Compound & Space group & System & Method & Remark & Result & experimental value \\
\hline
GeSe2 & - & sheet, two layers, parallel, Se over a deeper Se & r²SCAN+D3(BJ) & - & bilayer binding energy 0.305 J/m² & - \\
ordered Zr$_{0.5}$Ti$_{0.5}$Br & - & 2D sheet, bilayer, 180° twist, Br on top of Ti & PBE+D3(BJ) & - & electronic density of states near the Fermi level (within about 0.2 eV) 0.601 states/eV per atom; bilayer binding energy 0.368 J/m² & - \\
PtNiSi & #216 & - & DFT-LDA & - & electronic density of states near the Fermi level (within about 0.4 eV) 0.447 states/eV per atom & - \\
AsSbSe$_{2}$Te & - & 2D sheet, parallel-stacked bilayer, Se on top of Se & DFT-LDA & doubtful & E$_{vac}$ − E$_{CBM}$ 4.95 eV & - \\
tin diselenide (SnSe$_{2}$) & - & 2D sheet, bilayer, parallel stacking, Se over Sn & r2SCAN meta-GGA & - & ionization energy 6.26 eV & - \\
cubic gallium arsenide & - & - & DFT (PBE) & - & volume per atom 24.0 Å³/atom & volume = 22.59 Å³/atom (diffraction) \\
NbCoPtAl & #47 & - & SCAN & doubtful: the average over energy may be far from the value at the Fermi level itself, and can even change the other way & electronic density of states near the Fermi level (within about 0.4 eV) 0.849 states/eV per atom & - \\
NbSiCSn & #31 & - & MACE-MPA-0 (machine-learned potential) & doubtful: it relaxed to a cell whose proportions differ from the given one's by over 8% & Voigt–Reuss–Hill shear modulus 53.51 GPa; VRH Young's modulus 142.1 GPa; highest Gamma-point phonon wavenumber of the calculated cell 700.0 1/cm; isotropic Poisson ratio (VRH) 0.327; polycrystalline longitudinal elastic wave velocity v$_{l}$ 5.590 km/s; v$_{t}$ (polycrystal) 2.833 km/s & - \\
CoIr & #166 & 2/2 SL & DFT (PBE) & - & ρ × λ (directional average) 5.354 10⁻¹⁶ Ω m²; basal-plane ρλ 4.859 10⁻¹⁶ Ω m²; (ρλ)_c 6.724 10⁻¹⁶ Ω m² & - \\
InGaNAs & #25 & - & LAK & - & electronic density of states near the Fermi level (within about 0.4 eV) 0.160 states/eV per atom & - \\
palladium bromide (PdBr$_{2}$) & #15 & - & rev-vdW-DF2 & - & calculated energy gap 0.46 eV & - \\
W$_{6}$ReMo & #10 & 2/2 SL & PET-OMAD-S (machine-learned potential) & - & volume per atom 15.5 Å³/atom & - \\
niobium diselenide (NbSe$_{2}$) & - & 2D sheet, 2L, θ = 180°, Se atop Se & SCAN & - & vacuum work function 5.67 eV & - \\
HfSn$_{3}$Se$_{4}$S$_{4}$ & #166 & 2/2 SL & DFT (PBEsol) & - & volume per atom 24.5 Å³/atom & - \\
PbBr2 & - & sheet & r²SCAN+rVV10 & - & ionization energy 7.33 eV & - \\
HfZrCoP & #2 & 2/2 SL & DFT (PBEsol) & doubtful: it includes the strain energy of another functional's geometry & enthalpy of formation -1.01 eV atom⁻¹ & - \\
PdPtGeSi & #7 & 2/2 SL & DFT (PBE) & - & calculated energy gap 0.00 eV & - \\
PZO (PbZrO$_{3}$) & #99 & - & DFT (PBE) & - & hole effective mass (harmonic mean over directions) 0.546 m0 & - \\
ordered Hf$_{0.5}$Zr$_{0.5}$SSe & #6 & - & PBE+D3(BJ) & - & volume per atom 23.1 Å³/atom & - \\
MnFeCo$_{2}$Pt$_{2}$Ni$_{2}$ & #47 & 1/1 SL & DFT (PBE) & - & calculated density 12.12 g/cm3; ⟨d$_{NN}$⟩ 2.584 angstrom; unit cell dimension a 3.672 angstrom; unit-cell edge length b 3.733 angstrom; unit cell dimension c 7.357 angstrom; average distance between Mn and its 12 nearest neighbours 2.629 angstrom & - \\
ordered Sn$_{0.5}$Ge$_{0.5}$Te$_{0.5}$Se$_{0.5}$ & #6 & - & rev-vdW-DF2 & - & hole effective mass (harmonic mean over directions) 0.255 m0 & - \\
cadmium chloride (CdCl$_{2}$) & - & 2D sheet, 2L, θ = 180°, Cl atop Cl & DFT-LDA & - & bilayer binding energy 0.103 J/m² & - \\
HfBiZn & #59 & 2/2 SL & DFT (PBEsol) & - & enthalpy of formation 0.00 eV atom⁻¹ & - \\
InBiPBr & - & 2D sheet & PBE+D3 & doubtful & vacuum work function 4.89 eV & - \\
ordered Cd$_{0.5}$Zn$_{0.5}$S & #115 & - & DFT (PBE) & - & conduction-band effective mass 0.14 m0 & - \\
Mn2RhCo & Fm-3m & - & DFT (PBE) & doubtful: it includes the strain energy of another functional's geometry & enthalpy of formation -0.03 eV atom⁻¹ & - \\
ordered Mg$_{0.25}$Zn$_{0.25}$Cd$_{0.5}$Se & #6 & 1/1 SL & GLLB-SC & - & hole effective mass (harmonic mean over directions) 0.395 m0 & - \\
Th$_{2}$Sn$_{3}$Bi$_{3}$ & #166 & 2/2 SL & r2SCAN meta-GGA & - & volume per atom 28.7 Å³/atom & - \\
Zn2PBr & P3m1 & - & DFT-LDA & - & enthalpy of formation -0.45 eV atom⁻¹ & - \\
BiSbSTe2 & - & sheet, two layers, turned 180°, Te over Te & r²SCAN+D3(BJ) & doubtful & ionization energy 6.20 eV & - \\
gallium telluride (GaTe) & - & 2D sheet & r2SCAN meta-GGA & - & E$_{vac}$ − E$_{CBM}$ 3.73 eV & - \\
fcc palladium & - & - & r2SCAN meta-GGA & - & polarization-averaged intraband plasma energy 7.132 eV; ρ × λ (directional average) 4.555 10⁻¹⁶ Ω m² & plasma energy = 6.5 eV (crystalline, Drude range up to 0.16 eV, damping 0.16 eV, optical) \\